Calculated properties

Q: What does DFT (r2SCAN) give for YMg2Ni9 in R-3m?
A: The volume per atom is 13.0 Å^3/atom.

Task: estimate the DFT (r2SCAN) result for BaCu2BSe4 in I-42m.
Answer: volume per atom 21.6 Å^3/atom

Q: What does DFT (r2SCAN) give for Nb2CuGa3 in P63/mmc, #194?
A: The volume per atom is 14.8 Å^3/atom.

Q: What does DFT (r2SCAN) give for Cu3AgAu4 in Pmma, #51?
A: The volume per atom is 15.3 Å^3/atom.

Q: What does DFT (r2SCAN) give for CsNa2Cu3As2 in R-3m, #166?
A: The volume per atom is 24.2 Å^3/atom.

Task: estimate the DFT (r2SCAN) result for Ti6WSn in Amm2, #38.
Answer: volume per atom 17.3 Å^3/atom

Q: What does DFT (r2SCAN) give for La3Au4Al4 in Immm, #71?
A: The volume per atom is 23.0 Å^3/atom.

Task: estimate the r²SCAN+rVV10 result for Tl6ICl5 in C2/m.
Answer: volume per atom 33.2 Å^3/atom

Q: What does DFT (r2SCAN) give for Mo2Sb3 in C2/m?
A: The volume per atom is 21.2 Å^3/atom.

Task: estimate the r²SCAN+rVV10 result for C10H10O4 in P-1, #2.
Answer: volume per atom 9.4 Å^3/atom
When it is measured, the volume is 9.06 Å³/atom (122 K, diffraction).

Task: estimate the DFT (r2SCAN) result for HfPd6Au2 in C2/m, #12.
Answer: volume per atom 15.9 Å^3/atom

Q: What does r²SCAN+U give for TlMn2SnO6 in P1, #1?
A: The volume per atom is 12.1 Å^3/atom.